Benchmark for BaPd(SeO3)2 (C2/c)

### Band gap
| source | value | notes |
|---|---|---|
| WC | 1.61 eV | calculated |
| SCAN0 | 4.48 eV | calculated |
| mBJ | 2.34 eV | calculated |
| r2SCAN | 1.94 eV | calculated |
| DD-RSH-CAM | 5.52 eV | calculated |
| HSE06 | 3.42 eV | calculated |
| r2SCAN+rVV10 | 1.94 eV | calculated |
| GW (G₀W₀@r2SCAN) | 3.93 eV | calculated |
| PBEsol | 1.71 eV | calculated |
| LMBJ | 2.43 eV | calculated |
| AM05 | 1.77 eV | calculated |
| LDA | 1.54 eV | calculated |
| vdW-DF3-opt2 | 1.60 eV | calculated |
| experiment | 2.15 eV | powder, diffuse reflectance absorption edge |